DFT results

Co₂Zn₂Si (P3̄m1, #164) by MACE-MPA-0 (machine-learned potential) -> volume 13.2 Å³ per atom
Ag₂B₂Te₃Se (C2, #5) by MGGAC -> reciprocal of the direction-averaged inverse hole effective mass 0.294 m₀
YIrCoSi2 (I-4m2) by DFT-PBEsol -> resistivity–mean free path product in the basal plane 19.35 10⁻¹⁶ Ω m², ρλ along the c-axis 10.93 10⁻¹⁶ Ω m², ν_VRH 0.250, aggregate compressional wave velocity V_P 6.011 km s⁻¹, polycrystalline shear wave velocity 3.469 km s⁻¹, elastic Debye temperature θ_D 462.3 K
WV3Si3Ge (Pm) by DFT-PBEsol -> volume 13.6 Å³ per atom
CuAu-ordered CuInSe₂ by PET-OMAD-S (machine-learned potential) -> bulk modulus B 60 GPa [experimental value: CuInSe2 (chalcopyrite, I-42d): bulk modulus = 48 GPa]
CoNi₂Ga (P4/mmm, #123) by mBEEF -> ΔE_f -0.31 eV atom⁻¹
Hf₂MnFeRu₄ (I4/mmm, #139), cell parameters taken from Ta₂MnFeRu₄ by DFT-PBEsol -> lowest optical phonon frequency at Γ (imaginary shown as negative) 83.88 cm^-1
Hf₃RuN₄ (Cmmm, #65) by PBEsol+DMFT -> largest local d moment surviving at long times in the paramagnet 0.650 Bohr magnetons, maximum instantaneous local moment of a d shell 1.457 Bohr magnetons, quasiparticle mass enhancement 1/Z 2.220
BeNaAgSiSe₄ (I4̄, #82), -2.4% [110] uniaxial strain by RS-DDH -> computed energy gap 2.81 eV
MgZn₄S₄Te (P1, #1) by DFT-r2SCAN -> ΔE_f -1.00 eV atom⁻¹
B2 CoFe (Pm3̄m, #221), ε_biax = -2% in the (111) plane by DFT-HSE06 -> volume 11.4 Å³ per atom [experimental value: unstrained CoFe (Pm-3m): volume = 11.66 Å³/atom (diffraction)]
FrCsBaSrF₆ (F4̄3m, #216) by DFT-PBEsol -> mean high-frequency relative permittivity 2.333, long-wavelength refractive index n_∞ averaged over polarisation directions 1.528, optical birefringence (extraordinary minus ordinary) 0.000
Ag₄ZrTe₃S (Cm, #8) by DFT-PBEsol -> ΔE_f -0.35 eV atom⁻¹
Ta₂Mn (I4/mmm, #139) by PET-OMat-S (machine-learned potential) -> lowest optical phonon frequency at Γ (imaginary shown as negative) 145.4 cm^-1
D022 VNi₃ by r2SCAN+rVV10 -> ΔE_f -0.23 eV atom⁻¹
Mg₂Pt (C2/c, #15) by HISS -> lowest optical phonon frequency at Γ (imaginary shown as negative) 70.77 cm^-1